First-principles data

## Ag2In2Se3S (C2), neutral S vacancy
HSE06+D3 results
change in net magnetic moment per vacancy: 0.00 μ_B

## HfGe (Pnma)
r²SCAN results
elongation of the Wulff shape: 1.11
degree of flatness of the equilibrium particle shape: 1.05
relative area of the most exposed facet family in the Wulff construction: 50 %
weighted surface energy of the Wulff shape: 1.303 J m-2
formation energy ΔE_f for a 5 nm crystallite: -0.489 eV atom⁻¹
particle sphericity from the Wulff construction: 0.88

## Sr2GaSbO6 (I4/m)
HSE06 results
formation energy per atom: -2.28 eV atom⁻¹

## Ca2O4Ti (I4/mmm, tetragonal)
TASK results
theoretical energy difference ΔE_g between the smallest direct and fundamental band gaps in TASK: 0.28 eV

## Cu4Hf3Si2 (P-62m, hexagonal)
r²SCAN results
mass density: 10.44 g/cm3
energy above the lowest-energy combination of other phases: -27 meV/atom
E_coh: 5.42 eV atom⁻¹
density of states at the Fermi level: 0.33 per eV per atom

## anti-CdI2-type dititanium oxide (P-3m1, trigonal)
r²SCAN results
mass density: 5.11 g/cm3
energy above the lowest-energy combination of other phases: 6 meV/atom
E_coh: 6.05 eV atom⁻¹
density of states at the Fermi level: 0.31 per eV per atom
measured: density 5 g/cm³ (hexagonal, X-ray density)

## Ga15Ge4Sb8Te4W (Cm, monoclinic), (20-1) slab
r²SCAN+rVV10 results
remark: perhaps lowered by a distortion
surface energy γ: 0.69 J m-2

## C8Ga24N24Si7Ti (Cm, monoclinic)
r²SCANh results
theoretical band gap with SOC: 3.85 eV
mass density: 5.52 g/cm3
energy above the lowest-energy combination of other phases: 71 meV/atom

## Cd2BeO3 (Cmc21)
r²SCANh results
magnetization M: 0.00 μB/atom

## MnCuAs (Pnma), pH: 7
a Pourbaix diagram (r²SCAN, with tabulated energies of ions and oxides) results
ΔG_pbx (pH 7, 0 V): 0.46 eV atom⁻¹
fraction of non-O, non-H atoms dissolved or released as gas at pH 7 and 0 V: 33 %
V(O-containing solid products)/V(parent) at pH 7, E = 0 V: 0.0

## aluminium sulphide (Al2S3) (Cc, monoclinic)
r²SCAN results
cell volume per atom: 21.9 Å³ per atom

## AsSc2Se (P6_3/mmc, hexagonal), (10-10) slab
r²SCAN results
WF: 3.66 eV

## CdAl4Sb4S (R3m)
HSE06 results
theoretical smallest direct band-gap energy E_g,dir: 1.34 eV
theoretical band gap with SOC: 1.12 eV

## Ba6N2SbSn (P-6m2, hexagonal)
r²SCAN results
mass density: 5.36 g/cm3
energy above the lowest-energy combination of other phases: 15 meV/atom
E_coh: 3.66 eV atom⁻¹
density of states at the Fermi level: 0.63 per eV per atom

## AlPPd5 (P4/mmm, tetragonal), (112) slab
r²SCAN results
surface energy γ: 1.48 J m-2

## Bi3FeNb12O36 (P1, triclinic), (10-1) slab
r²SCAN results
surface energy γ: 0.88 J m-2